triclinic CuBiW<sub>2</sub>O<sub>8</sub> (#1), +1% biaxial strain in the (001) plane; HSE06; computed E<sub>gap</sub> 2.3 eV [lab value: unstrained CuBiW2O8 (P1): band gap = 1.8 eV (powder, UV-visible absorption)]
orthorhombic La<sub>2</sub>InGa<sub>3</sub>Al<sub>4</sub> (#38), -0.8% uniaxial strain along [001]; PBEsol (remark: without LO-TO splitting); highest Γ-point phonon frequency 295 cm^-1
V3P (Pm-3n); PBEsol (remark: without LO-TO splitting); highest Γ-point phonon frequency 352 cm^-1
LaMgPd2Zn (I-4m2); HSE06 (remark: doubtful: it includes the strain energy of another functional's geometry); enthalpy of formation -0.8 eV/atom
rhombohedral NaGaO<sub>2</sub> (#166), +2% biaxial strain in the (0001) plane; r2SCAN; computed E<sub>gap</sub> 3.8 eV
tetragonal Zr<sub>2</sub>Nb<sub>2</sub>Pd (#139); r2SCAN; intrinsic resistivity at 300 K 29 μΩ·cm
trigonal Mg<sub>2</sub>Al<sub>2</sub>S<sub>2</sub>Se<sub>3</sub> (#164), -4.5% uniaxial strain along [1-100]; r2SCAN+D3(BJ); strain energy 13.57 meV per atom; uniaxial stress (+ tensile, − compressive) -4.360 GPa
hexagonal BaPd<sub>2</sub>Al (#194); HSE06 (remark: doubtful: it includes the strain energy of another functional's geometry); enthalpy of formation -0.8 eV/atom
trigonal CsMgSbBr<sub>6</sub> (#149), at 6 GPa; LDA; relative permittivity ε<sub>r</sub> (electronic contribution, averaged over directions) 4.382; direction-averaged n(0) 2.093; birefringence (n<sub>e</sub> − n<sub>o</sub>) -0.084
NaAlSe2 (C2); MACE-MPA-0 (machine-learned potential); atomic volume 37 Å³/atom [lab value: NaAlSe2 (C2/c): volume = 24.88 Å³/atom (diffraction)]
cubic RbVCl<sub>6</sub> (#216); r2SCAN; atomic volume 30 Å³/atom
orthorhombic MgHg<sub>2</sub>O<sub>3</sub> (#71); PBEsol; θ<sub>D</sub> from elastic constants 170.5 K
LaScPd2Ga2 (P-3m1); MACE-MPA-0 (machine-learned potential) (remark: without LO-TO splitting); highest Γ-point phonon frequency 197 cm^-1
monoclinic IrSbP (#14); mTASK; computed E<sub>gap</sub> 1.2 eV
trigonal Bi<sub>4</sub>As<sub>2</sub>Se<sub>3</sub> (#164), -2% uniaxial strain along [1-100]; HSE06+D3; mean ε<sub>trans</sub> 0.617 %
monoclinic GaBr<sub>2</sub>I (#12), at 4 GPa; HSE06+D3; computed E<sub>gap</sub> 3.8 eV
rhombohedral CaReF<sub>6</sub> (#148), -1% biaxial strain in the (11-20) plane; LDA; highest spin magnetic moment among all atomic sites 2.438 μB
open-framework Si (Si24), -0.5% biaxial strain in the (010) plane; HSE06 (remark: without LO-TO splitting); highest Γ-point phonon frequency 550 cm^-1 [lab value: unstrained Si (Fd-3m): highest zone-centre phonon = 520 cm⁻¹ (Raman scattering)]
monoclinic Sr<sub>2</sub>Ca<sub>4</sub>TeSe<sub>5</sub> (#5); vdW-DF-C09; computed E<sub>gap</sub> 2.0 eV
tetragonal SbAsO<sub>4</sub> (#109), on the lattice of RuAsO4; r2SCAN; computed E<sub>gap</sub> 1.1 eV
hexagonal KLaO<sub>2</sub> (#194); LDA; enthalpy of formation -2.9 eV/atom
rhombohedral HgCd<sub>4</sub>S<sub>2</sub>Se<sub>3</sub> (#160); PBEsol; computed E<sub>gap</sub> 0.2 eV
trigonal LaHfPd<sub>2</sub>Ga<sub>2</sub> (#164); MACE-MPA-0 (machine-learned potential); atomic volume 20 Å³/atom
NaAgYInI6 (R3), -2% biaxial strain in the (0001) plane; r2SCAN; atomic volume 39 Å³/atom
Sr2Ca2SbBiO (I4mm), +2% uniaxial strain along [001], other dimensions held; BLYP; computed E<sub>gap</sub> 1.0 eV
YBiS3 (P21/m); r2SCAN; largest normal-mode wavenumber at the simulation cell's Brillouin-zone center 317.8 cm^-1
orthorhombic Ba<sub>2</sub>ScO<sub>3</sub> (#71), +1.5% uniaxial strain along [001]; r2SCAN; lowest optical phonon frequency at Γ (imaginary shown as negative) 82.41 cm^-1
tetragonal NaCa<sub>2</sub>BiO (#123); r2SCAN; computed E<sub>gap</sub> 1.0 eV
trigonal InGa<sub>3</sub>PSb<sub>3</sub> (#156), +1% uniaxial strain along [0001]; HSE12+SOC; computed E<sub>gap</sub> 0.3 eV
PbCdMgSiPAs₃ (P1); SevenNet-0 (machine-learned potential); atomic volume 27 Å³/atom
trigonal Pt<sub>4</sub>S<sub>3</sub>Se<sub>5</sub> (#156); HSE06+D3(BJ) (remark: doubtful: it relaxed to a cell whose proportions differ from the given one's by over 8%); atomic volume 18 Å³/atom
HfTi2 (P6/mmm), on the lattice of HfZr2; vdW-DF3-opt2 (remark: without LO-TO splitting); highest Γ-point phonon frequency 135 cm^-1